Calculated properties

Formula	Symmetry	Case	Method	Remark	Result	observed
NiRhF6	R-3	-	r²SCAN+rVV10	-	largest spin moment on one atom 1.808 μB	-
Ru2CoCuAl4	P4mm	(110) surface, 4.2 Å film	PBEsol	-	density of states within about 0.2 eV of the Fermi level 1.066 states/eV per atom; spin polarisation near the Fermi level -21.34 %; largest spin moment on one atom 0.485 μB	-
Zr2Zn3	Fdd2	(100) surface, 4.6 Å film	optPBE-vdW	doubtful: it includes the strain energy of another functional's geometry	surface energy 1.48 J/m2	-
Ti4Co3Pd	C2/m	-	PBEsol	-	calculated band gap 0.00 eV	-
(10-10) LaYP2 surface	R-3m	10.6-Å-thick slab	r2SCAN	-	electron affinity 3.23 eV	-
Ce5Fe2B6	R-3m	-	optB86b-vdW	doubtful: this method may have relaxed the cell to another structure than the given one	density of states within about 0.4 eV of the Fermi level 1.134 states/eV per atom	-
(010) Zr3Ti2TaN6 surface	C2/m	9.4-Å-thick slab	HISS	-	calculated band gap 0.00 eV	-
Ga2TeS	C2/m	2D sheet, 1-layer	r²SCAN+D3(BJ)	-	electron affinity 4.01 eV	-
Sc3CoCu2	P4/mmm	Ta substituting for Sc (14-fold site), 1 in 12	HISS	-	density of states within about 0.4 eV of the Fermi level 0.456 states/eV per atom; spin polarisation near the Fermi level 11.28 %; net spin moment of the cell 2.861 μB; largest spin moment on one atom 1.652 μB	-
tungsten digermanide	I4/mmm	-	HSE06	-	density of states within about 0.4 eV of the Fermi level 0.147 states/eV per atom	-
Sc2RuIr	Fm-3m	-	TM	doubtful: it includes the strain energy of another functional's geometry	energy of formation -0.75 eV/atom	-
(11-20) B4 magnesium monosulfide surface	-	18.1-Å-thick slab	HSE06	-	calculated band gap 4.53 eV	-
(010) Mg2AgInS4 surface	Cm	10.1-Å-thick slab	AM05	-	ionization energy 5.38 eV	-
PdAuAg6	P-6m2	copper dopant on a gold site, site fraction 1/6	r²SCAN+SOC	-	density of states within about 0.4 eV of the Fermi level 0.255 states/eV per atom	-
MgMnAu2	P4/mmm	zinc dopant on a manganese site, site fraction 1/8	PBEsol	-	substitution energy -0.65 eV	-
GdFeSi	P4/nmm	neutral Fe vacancy, 24-atom cell, from the pure elements	MACE-MPA-0 (machine-learned potential)	-	defect formation energy 1.15 eV	-
TaNbN2	P-62m	(10-10) surface, 5.9 Å film	HSE06	doubtful	density of states within about 0.2 eV of the Fermi level 0.436 states/eV per atom	-
In3Ga2AlN6	P2	neutral N vacancy (next to 1 Al, 1 Ga and 2 In), 24-atom cell, from the pure elements	PET-OMat-S+D3(BJ) (machine-learned potential)	-	defect formation energy 2.25 eV	-
AgInSe2	Pna21	-	MACE-MPA-0 (machine-learned potential)	-	volume 29.2 Å³/atom	AgInSe2 (I-42d): volume 27.00 Å³/atom (diffraction)
Hf2CrRh	P4/mmm	(110) surface, 4.5 Å film	PBEsol	-	work function 4.03 eV	-
(101) Pu2Pd2In surface	P4/mbm	3.5-Å-thick slab	LDA+SOC	not the ground state	net moment 2.12 μB/atom	-
MgScAu4Al2	R-3m	-	HSE06	-	density of states within about 0.4 eV of the Fermi level 0.327 states/eV per atom	-
LaIr2B2N	I4/mmm	rhodium dopant on an iridium site, site fraction 1/10	r2SCAN	-	lattice constant a 3.896 Å; lattice constant c 10.10 Å; mean distance from the doped site to its 4 nearest neighbours 2.227 Å; change in volume per atom -0.173 %	-
Sn2Ge4Te5S	Pm	-	vdW-DF-cx	doubtful: it includes the strain energy of another functional's geometry	energy of formation -0.17 eV/atom	-